Within MS2, a sheet of ZrPtSe4 is found to have a computed smallest direct gap of 0.710 eV.

Within PBE+D3(BJ), ZrTiS4 (P-3m1) (-1.2% biaxial strain in the (0001) plane) is found to have a volume of 19.4 Å³ per atom.

Zr3HfO8 (P-4m2) (+1.6% uniaxial strain along [110]) was studied in GGA-PBE (remark: doubtful), where its hole mass (harmonic mean over directions) equals 1.562 m_e.

Within MACE-MPA-0 (machine-learned potential), HfAlCrN3 (I4mm) (remark: without LO-TO splitting) is found to have a highest zone-center phonon of 603 cm⁻¹.

Ta3Hf2C5 (R-3m) was studied in r²SCAN, where its density of states within about 0.2 eV of the Fermi level equals 0.239 states/eV per atom.

Within GGA-PBE, ZrSe2 (P21/c) is found to have a computed band gap of 0.37 eV. When ZrSe2 (1T, P-3m1) is measured, the band gap is 1.1 eV.

Within DFT-LDA, titanium monosilicide (Cmmm) (at 5 GPa) (remark: without LO-TO splitting) is found to have a highest zone-center phonon of 389 cm⁻¹.

TiSnPb2O6 (Pmm2) was studied in r²SCAN, where its formation energy equals -2.09 eV per atom.

Within PET-OMat-S (machine-learned potential), FeCoMnNi (Pmmm) (-2% uniaxial strain along [100]) is found to have a volume of 10.7 Å³ per atom.

Within GGA-PBEsol, cubic potassium hexachlorotellurate is found to have an electron effective mass of 0.51 electron masses.

ZnMgO2 (P-4m2) (-2.4% biaxial strain in the (110) plane, other dimensions held) was studied in WC, where its computed band gap equals 1.92 eV. As measured, ZnMgO2 (alloy, P63mc) has a band gap of 4.5 eV (film).

Within GGA-PBEsol, AlGaCu2Se4 (I-4) (-1.5% uniaxial strain along [100]) is found to have a volume of 21.4 Å³ per atom.

Pt2HfSeTe5 (P3m1) was studied in DFT-LDA (remark: doubtful: it includes the strain energy of another functional's geometry), where its formation energy equals -0.57 eV per atom.

Within GGA-PBE, CuGaSSe (P3m1) (-1% biaxial strain in the (11-20) plane) is found to have a density of states within about 0.2 eV of the Fermi level of 0.259 states/eV per atom, a mean Fermi velocity of 2.426 10⁵ m/s, an energy relative to the unstrained cell of 1.357 meV/atom and a mean in-plane stress, positive in tension of -0.951 GPa.

Within GGA-PBE, SiGe (Pmma) is found to have a longest distance from Ge to its first shell of neighbours of 2.470 Å.

GeTi3O8 (P312) (-4.5% uniaxial strain along [0001], other dimensions held) was studied in GFN1-xTB (tight binding), where its electron effective mass equals 2.48 electron masses.